crystal, space group, case, functional, remark, result, experiment
MoCo3Si4, R3, +3% equibiaxial strain in (10-10), r²SCAN, doubtful, energy relative to the unstrained cell 22.88 meV/atom, -
Al5RhPt2, P3m1, -, MACE-MPA-0 (machine-learned potential), -, lowest optical phonon at the zone centre (negative if imaginary) 26.52 cm⁻¹, -
BaLi2HfSe4, I-42m, -, PET-OMAD-S (machine-learned potential), -, lowest optical phonon at the zone centre (negative if imaginary) 58.49 cm⁻¹, -
Pd2SiS6, C2/m, -, HSE06+D3(BJ), -, calculated smallest direct gap 1.424 eV; hole mass (harmonic mean over directions) 1.070 m_e; median energy of the optical transitions 3.104 eV, -
C8H6S2, P21/c, +0.75% strain applied along the [001] axis, r2SCAN+D3(BJ), doubtful, hole mass (harmonic mean over directions) 3.969 m_e, -
Sn2Ge3C, P3m1, -, r²SCAN, -, density of states within about 0.2 eV of the Fermi level 0.090 states/eV per atom, -
InBr3 (indium tribromide), -, two-dimensional crystal, HSE, -, calculated smallest direct gap 4.269 eV, -
ScCuV2O7, C2, -, r2SCAN-L, -, formation energy -2.52 eV per atom, -
epsilon-triiron nitride, -, parallel magnetic moments, GGA-PBEsol, -, volume 9.7 Å³ per atom, Fe3N (P6322): volume = 10.58 Å³/atom (diffraction)
LaTiAl2O6, P-3m1, same cell size and shape as LaLuAl2O6, GGA-PBEsol, -, mean distance to the nearest neighbour 1.955 Å; mean distance from the Ti site to its 6 nearest neighbours 2.198 Å, -
BaVCl6, R-3, -, GAM, -, volume 26.1 Å³ per atom, -
SnNbMo2S8, P-6m2, -, rev-vdW-DF2, -, formation energy -0.81 eV per atom, -